compound, symmetry, system, experiment, method, remark, result
ZnAu4In3, P4/mmm, -, -, DFT-HSE06, -, computed VBM–CBM gap 0.0 eV
Pt2WSnS4Se4, C2/m, -, -, DFT-HSE06, -, computed VBM–CBM gap 0.0 eV
IrCuAl2, Cmme, -, -, DFT-HSE06, -, density of states within about 0.2 eV of the Fermi energy 0.052 states/eV per atom
ZnCdMg2Te4, P-42m, -, -, PBEsol+U, -, incompressibility 40 GPa
AgLi3I4, I-42m, -, -, DFT-PBEsol, -, second-order elastic constant C13 16.43 GPa; second-order elastic constant C33 22.26 GPa; second-order elastic constant C44 7.12 GPa; ν (Hill average) 0.375; aggregate compressional wave velocity V_P 2.470 km s⁻¹; transverse wave speed c_T in a polycrystalline solid 1.104 km s⁻¹
Pd3Co, I4/mmm, -, -, DFT-HSE06, -, volume 15 Å³ per atom
MgMoO4 (magnesium molybdate), I4_1/amd, -, -, PET-OMat-S (machine-learned potential), -, wavenumber of the lowest-lying optical phonon at the Brillouin zone centre (negative if imaginary) -27.81 cm⁻¹
AgCuHgGeS4, I-4, -, -, DFT-HSE06, -, computed VBM–CBM gap 1.1 eV
AuMgCsSe2, P2/c, -, -, r²SCAN+D3(BJ)+SOC, -, E_form -1.1 eV per atom
AlAuNb, P6_3/mmc, -, -, r²SCAN+SOC, -, density of states within about 0.2 eV of the Fermi energy 0.623 states/eV per atom
LaSeF, Cmcm, -, -, r²SCAN+D3(BJ)-ATM, -, volume 26 Å³ per atom
Sn3S3Se2Te, P3m1, -, -, rVV10, -, volume 26 Å³ per atom
RuNb2Ti2, I4/mmm, -, -, DFT-HSE06, -, volume 16 Å³ per atom
beta′-molybdic anhydride, P2_1/c, under +2.25% shear between [010] and [001], unstrained MoO3 (Pnma): refractive index = 2.3, DFT-r2SCAN, -, mean long-wavelength refractive index 2.341
InZnTiHf, P4mm, -, -, DFT-HSE06, without LO-TO splitting, top zone-centre optical mode 218 cm⁻¹
Bi3Pb2K4Sb, Cm, -, -, DFT-HSE06, -, E_form -0.3 eV per atom
KRbLi2Te2, P4mm, -, -, DFT-PBEsol, -, volume 30 Å³ per atom
PdTaGe2, P4/nmm, -, -, r²SCAN+SOC, -, density of states within about 0.2 eV of the Fermi energy 0.494 states/eV per atom
MgKSbCl6, P312, -, -, DFT (LDA), -, m_e* 1.46 mₑ
Zn3S2Te, P3m1, -, -, Stillinger-Weber (force field), -, second-order elastic constant C44 27.24 GPa; ν (Hill average) 0.344; aggregate compressional wave velocity V_P 5.749 km s⁻¹; transverse wave speed c_T in a polycrystalline solid 2.807 km s⁻¹; Debye temperature Θ_D from the average sound velocity 330.6 K
hexagonal gallium monophosphide, -, -, "GaP (P63mc): a = 3.839, c = 6.34 Å (nanostructure, powder X-ray diffraction); GaP (zincblende, F-43m): density = 4138 kg/m³ (298 K)", DFT-r2SCAN, -, a 3.842 angstrom; cell length c 6.337 angstrom; theoretical density 4.128 g cm⁻³; mean nearest-neighbor separation 2.358 angstrom; average bond length from Ga to its 4 closest atoms 2.361 angstrom
Ca2SSe, R-3m, -, -, DFT-PBEsol, -, wavenumber of the lowest-lying optical phonon at the Brillouin zone centre (negative if imaginary) 149.7 cm⁻¹; average high-frequency dielectric constant 5.546; lattice thermal conductivity (κ_xx + κ_yy + κ_zz)/3 at 300 K 9.800 W/(m K); phonon thermal conductivity perpendicular to the c-axis at 300 K 9.895 W/(m K); lattice thermal conductivity κ_L along c at 300 K 9.611 W/(m K); average lattice thermal conductivity of the isotopically pure crystal at 300 K 10.38 W/(m K)
AlLuSc2O6, R-3, -, -, DD-r²SCANH, -, computed minimum vertical band gap 7.438 eV
In2MnMgF6, Fm-3m, -, -, DFT-r2SCAN, without LO-TO splitting, top zone-centre optical mode 464 cm⁻¹
PtPdRu2O8, Immm, -, -, PBEsol+DMFT, -, largest persistent d-electron local moment in the paramagnet 1.349 μ_B; largest instantaneous d-shell magnetic moment 1.948 μ_B
ScInO3, R-3, -, -, DFT-HSE06, -, computed VBM–CBM gap 4.9 eV
Sn5Ge2Si3, Imm2, -, -, BEEF-vdW, -, density of states within about 0.2 eV of the Fermi energy 0.130 states/eV per atom
ScI3, R-3, +3% biaxial strain in the (0001) plane, -, PET-OMat-S+D3(BJ) (machine-learned potential), -, volume 39 Å³ per atom
InRhZrMg, F-43m, -, -, r²SCAN-L, -, density of states within about 0.2 eV of the Fermi energy 0.542 states/eV per atom; mean Fermi speed 3.629 10⁵ m/s
TlHfS2Cl, P21/m, +3% uniaxial strain along [010], -, DFT-PBEsol, -, wavenumber of the lowest-lying optical phonon at the Brillouin zone centre (negative if imaginary) 26.60 cm⁻¹
Ir3Cu, R-3m, -, -, MACE-MPA-0 (machine-learned potential), -, G_H 140.1 GPa; modulus of elasticity (Hill average) 366.1 GPa; second-order elastic constant C11 593.9 GPa; second-order elastic constant C12 229.6 GPa; second-order elastic constant C13 183.8 GPa; second-order elastic constant C33 483.0 GPa
In2BP3, I-4m2, -3% uniaxial strain along [001], -, DFT-HSE06, -, computed minimum vertical band gap 1.011 eV